Computed values

ordered Ba0.5Sr0.5TiO3 (#44), +3.6% biaxial strain in the (010) plane, other dimensions held
functional: PBE
mean distance to the nearest neighbour: 2.042 Å
shortest distance from Ba to its first shell of neighbours: 2.771 Å
longest distance from Ba to its first shell of neighbours: 3.167 Å

ordered HfSe1.5Te0.5 (#164), P-3m1 order with 25% unlike pairs
functional: PBE+D3(BJ)
density: 7.900 g/cm³
mean distance to the nearest neighbour: 2.698 Å
lattice constant a: 3.745 Å
lattice constant c: 24.97 Å

WTiO4 (Pnc2), -2.4% uniaxial strain along [100]
functional: PBE
volume: 10.8 Å³/atom

Cd3In2GeO8 (#8)
functional: PBEsol
shortest distance from O to its first shell of neighbours: 1.787 Å
longest distance from O to its first shell of neighbours: 2.238 Å

GeSi2O6 (#5), +1.5% shear strain between [010] and [100]
functional: rigid-ion Morse (force field)
lowest optical phonon at the zone centre (negative if imaginary): 137.6 cm⁻¹

Au4TiS4 (#121)
functional: PBEsol
volume: 21.0 Å³/atom

AuCu3-type ScIn3
functional: AM05
volume: 22.1 Å³/atom
measured: volume = 22.18 Å³/atom (diffraction)

ordered In0.5Al0.5As0.5P0.5 (#25)
functional: HSE06
calculated smallest direct gap: 1.918 eV

Sn4Ge7Si (#156), -1.6% biaxial strain in the (0001) plane
functional: LDA
calculated band gap: 0.00 eV

ZrWO4 (#13)
functional: PBE
density: 6.869 g/cm³
mean distance to the nearest neighbour: 2.020 Å
lattice constant a: 5.717 Å
lattice constant b: 5.732 Å
lattice constant c: 5.770 Å
β of the conventional cell: 119.9 °

WZrS2Te2 (#6), +2.4% uniaxial strain along [010]
functional: PBE+D3(BJ)
density of states within about 0.4 eV of the Fermi level: 0.335 states/eV per atom
energy relative to the unstrained cell: 3.955 meV/atom
uniaxial stress, positive in tension: 2.150 GPa

calcium selenate (CaSeO4) (#63)
functional: r2SCAN
formation energy: -1.81 eV/atom
measured: CaSeO4 (phase not stated): formation enthalpy = -265.25 kcal/mol, or -1.9171 eV/atom (298 K)

Pb2HgSTe2 (#156), on the lattice of Cd2HgSTe2
functional: revPBE
calculated smallest direct gap: 0.281 eV

KCoMnF6 (#74)
functional: PBE+U
lattice constant a: 7.274 Å
lattice constant b: 7.775 Å
lattice constant c: 10.11 Å

PdNi3Ge4 (#6), -2.4% uniaxial strain along [100], other dimensions held
functional: revPBE
density of states within about 0.2 eV of the Fermi level: 0.330 states/eV per atom
energy relative to the unstrained cell: 5.948 meV/atom
uniaxial stress, positive in tension: -5.234 GPa

CdSn5O6 (P4mm)
functional: rev-vdW-DF2
remark: doubtful: the gap is so narrow that the bands may be inverted
hole mass (harmonic mean over directions): 1.326 m_e